First-principles data

InBr3 [C2/m]; PBE+D3(BJ); atomic volume 31.5 A^3/atom [measured: volume = 30.33 Å³/atom (diffraction)]
Cs2MnHgF6 [Fm-3m]; PBEsol+U; atomic volume 18.8 A^3/atom
KRb3Cd4Cl12 [Im-3m]; MACE-MPA-0 (machine-learned potential); atomic volume 29.6 A^3/atom
zinc-blende GaP [F-43m]; r²SCAN; atomic volume 20.2 A^3/atom [measured: volume = 20.24 Å³/atom (diffraction)]
BC8 Si; Tersoff (force field); atomic volume 18.3 A^3/atom [measured: volume = 18.26 Å³/atom (diffraction)]
CeIr2Si2 [I4/mmm]; GGA-PBEsol; atomic volume 16.5 A^3/atom [measured: volume = 17.00 Å³/atom (diffraction)]
Sn2ZrPb3O9 [Cm]; GGA-PBE; atomic volume 14.8 A^3/atom
Zr5Hf [P6/mmm]; PET-OMAD-S (machine-learned potential); atomic volume 22.1 A^3/atom
GeSi5 [C2/m]; PET-OMAD-S (machine-learned potential); atomic volume 20.4 A^3/atom
Si5CGe4 [R3m]; PET-OMAD-S (machine-learned potential); atomic volume 18.8 A^3/atom
SnSeS [Imma]; GGA-PBE; atomic volume 26.3 A^3/atom
ilmenite-type NbLiO3 [R-3]; SevenNet-l3i5 (machine-learned potential); atomic volume 11.7 A^3/atom [measured: volume = 11.26 Å³/atom (diffraction)]
PtPdTe2 [R3m]; GGA-PBEsol; atomic volume 22.3 A^3/atom
Sn3Si3Ge2 [P1]; SevenNet-0 (machine-learned potential); atomic volume 24.6 A^3/atom
Pt4CuCa [Cmmm]; GGA-PBEsol; atomic volume 17.1 A^3/atom
perovskite KMgF3 [Pm-3m]; GGA-PBEsol; atomic volume 12.7 A^3/atom [measured: volume = 12.67 Å³/atom (diffraction)]